{"formula": "YZrSnC", "sg": "P-3m1, #164", "case": "on the lattice of ScZrSnC", "xc": "HSEsol", "calculated electronic band gap [eV]": 0.0}
{"formula": "HfZrPt4Ni2", "sg": "I4/mmm, #139", "xc": "DFT-HSE06", "calculated electronic band gap [eV]": 0.0}
{"formula": "lithium orthovanadate", "sg": "P-43m, #215", "xc": "DFT-HSE06", "calculated electronic band gap [eV]": 5.5, "observed": "Li3VO4 (Pmn21): optical gap 3.87 eV (single crystal, UV-visible transmission edge)"}
{"formula": "Y3Au2In", "sg": "P4/mmm, #123", "xc": "DFT-r2SCAN", "calculated electronic band gap [eV]": 0.0}
{"formula": "YZnAsO", "sg": "P4/nmm, #129", "xc": "DFT-HSE06", "calculated electronic band gap [eV]": 1.8, "observed": "band gap 1.9 eV (optical)"}
{"formula": "Ba2Ag2S2Se", "sg": "C2/m", "case": "+1.5% biaxial strain in the (001) plane", "xc": "N12", "calculated electronic band gap [eV]": 1.2}
{"formula": "Ba3La2Y2O9", "sg": "R3, #146", "xc": "HISS+SOC", "calculated electronic band gap [eV]": 5.2}
{"formula": "scrutinyite (lead dioxide)", "xc": "HSE12+SOC", "calculated electronic band gap [eV]": 0.8, "observed": "PbO2 (β, P42/mnm): optical gap 1.7 eV"}